chromium (space group No. 229)
functional: DFT (PBEsol)
volume: 11.1 A^3/atom
observed: volume = 11.99 Å³/atom (diffraction)

La₂Pt₂SiGe (space group No. 44), SL with (m, n) = (1, 1)
functional: PET-OMat-S (machine-learned potential)
volume: 22.9 A^3/atom

MgZnO2 (space group P3m1), 4 + 4 superlattice
functional: DFT (PBE)
volume: 12.3 A^3/atom

ordered In₀.₅Ga₀.₅N (space group No. 8)
functional: PET-OMat-S (machine-learned potential)
volume: 13.8 A^3/atom

ScTaAlAs (space group Pm)
functional: DFT (PBE)
volume: 17.6 A^3/atom

cubic antiperovskite lithium oxybromide
functional: DFT (PBEsol)
volume: 12.2 A^3/atom
observed: volume = 13.35 Å³/atom (diffraction)

TaN (space group P-62m)
functional: PET-OMat-S (machine-learned potential)
volume: 11.6 A^3/atom
observed: volume = 11.34 Å³/atom (diffraction)

LiInAu2B4C4 (space group P-3m1), 1 + 1 superlattice
functional: rVV10
volume: 11.8 A^3/atom

SrCa (space group Pmmn), 2 + 2 superlattice
functional: revPBE+D3(BJ)
volume: 46.2 A^3/atom

Fe₂Pt₃PdNi₂ (space group No. 25)
functional: DFT (PBE)
volume: 13.7 A^3/atom

ThAu (space group No. 63)
functional: PET-OMat-S (machine-learned potential)
volume: 26.1 A^3/atom

WMoSe₂S₂ (space group No. 156), SL with (m, n) = (4, 4)
functional: PBE+D3(BJ)
volume: 18.5 A^3/atom

tetragonal silver indium selenide
functional: DFT (PBEsol)
volume: 27.3 A^3/atom
observed: volume = 27.00 Å³/atom (diffraction)

Ti₂MoWC₂ (space group No. 156), SL with (m, n) = (2, 2)
functional: MACE-MPA-0 (machine-learned potential)
volume: 12.4 A^3/atom

B2AsSb (space group R3m)
functional: PET-OMAD-S (machine-learned potential)
volume: 15.7 A^3/atom

defect chalcopyrite cadmium thioaluminate (space group No. 82)
functional: DFT (PBE)
volume: 23.3 A^3/atom
observed: volume = 22.82 Å³/atom (diffraction)

Ta₂NbCrP₄ (space group No. 25), SL with (m, n) = (1, 1)
functional: PET-OMat-S (machine-learned potential)
volume: 15.2 A^3/atom

ordered AlSb₀.₅As₀.₅ (space group No. 115), SL with (m, n) = (1, 1)
functional: DFT (PBE)
volume: 26.7 A^3/atom

Fe₂CoRhN (space group No. 123), SL with (m, n) = (1, 1)
functional: SevenNet-0 (machine-learned potential)
volume: 11.4 A^3/atom

ordered Cd₀.₅Zn₀.₅S (space group No. 115)
functional: DFT (PBE)
volume: 22.9 A^3/atom

Pt₂NiPdSi₂ (space group No. 115), SL with (m, n) = (1, 1)
functional: rSCAN
volume: 14.7 A^3/atom

HfTiSi₂O₈ (space group No. 65), SL with (m, n) = (2, 2)
functional: AM05
volume: 9.6 A^3/atom

TaVNb2N4 (space group Pmm2), 1 + 1 superlattice
functional: DFT (LDA)
volume: 9.9 A^3/atom

CoNiGeSi (space group No. 25)
functional: SevenNet-0 (machine-learned potential)
volume: 12.3 A^3/atom

Fe₂Co₂PdPtNi₂ (space group No. 160), SL with (m, n) = (2, 2)
functional: EAM (force field)
volume: 12.1 A^3/atom

ordered Ga₀.₅Al₀.₅Sb (space group No. 160)
functional: PET-OMAD-S (machine-learned potential)
volume: 28.8 A^3/atom

BaSrHfZrO₆ (space group No. 123), SL with (m, n) = (2, 2)
functional: DFT (PBE)
volume: 14.7 A^3/atom

tungsten mononitride (space group No. 194)
functional: PET-OMat-S (machine-learned potential)
volume: 10.3 A^3/atom
observed: WN (P-6m2): volume = 10.23 Å³/atom (diffraction)

ordered Si₀.₅Ge₀.₅ (space group No. 57), SL with (m, n) = (2, 2)
functional: GFN1-xTB (tight binding)
volume: 23.1 A^3/atom

CdHgSTe (space group No. 160)
functional: DFT (PBE)
volume: 31.3 A^3/atom

Ga₄P₃N (space group No. 38)
functional: PET-OMAD-S (machine-learned potential)
volume: 17.7 A^3/atom

PrSbTe (space group No. 129)
functional: DFT (r2SCAN)
remark: doubtful: the cell isn't fully relaxed
volume: 29.9 A^3/atom